PET-OMat-S (machine-learned potential) gives a nanosheet of ordered In0.5Ga0.5S a lowest optical phonon frequency at Γ (imaginary shown as negative) of 45.20 cm-1.
Experimentally, unstrained CdV2O6 (C2/m) has a volume of 12.01 Å³/atom (diffraction). PBEsol gives brannerite CdV2O6 ((010) in-plane biaxial strain of +2%) a mean atomic volume of 12 Å^3/atom.
PBEsol gives 4H-Ag (relaxed from P63/mmc) (remark: doubtful: it includes the strain energy of another functional's geometry) an energy relative to fcc of 4.45 meV per atom.
HSE06@PBE predicts that ordered Hf0.5Zr0.5O2 (space group No. 7) ((010) in-plane biaxial strain of +2%) has a calculated E_gap of 5.8 eV.
PBEsol0 predicts that YScAl2O6 (space group No. 164) has a calculated E_gap of 6.3 eV.
LDA gives TiNbCu3 (space group I4mm) (+2.25% shear strain between [110] and [001]) a density of states within about 0.2 eV of the Fermi energy of 0.667 states/eV per atom and a max. atomic spin moment m_s of 0.000 μB.
PBEsol predicts that a sheet of VNbTe4 has a magnetic moment per atom of 0.2 μB/atom.
LDA gives Al2Sc2InN5 (space group No. 12) a conduction-band effective mass of 0.53 mₑ.